DFT results

[PET-OMat-S (machine-learned potential)] TaWZr2C4 (P2/m) (remark: without LO-TO splitting): top optical phonon = 689 cm-1
[SG4] rhombohedral GeSi8C (R3m), pressurized to 8 GPa: volume = 16.8 Å³/atom
[MACE-MPA-0+D3(BJ) (machine-learned potential)] NaFeO6Br (P312), on the lattice of NaFeO6I (remark: without LO-TO splitting): top optical phonon = 598 cm-1
[SCAN+rVV10] monoclinic C3BrN (P2_1/m), pressurized to 3 GPa: calculated band gap = 3.17 eV
[HSE06] tetragonal Ba2PdH4 (I4/mmm): mean electron mass = 0.61 m_e
[PBEsol] orthorhombic HfO2 (hafnia) (Pbcn): volume = 12.2 Å³/atom; vs experimental value: HfO2 (P21/c): volume = 11.53 Å³/atom (diffraction)
[PET-OMAD-S (machine-learned potential)] trigonal InAl2SbAs2 (P3m1): bulk modulus = 56 GPa
[r2SCAN] Rb2KCu3Cl6 (C2/m): mean distance from K to its 6 nearest neighbours = 3.141 Å, mean distance from Rb to its 6 nearest neighbours = 3.295 Å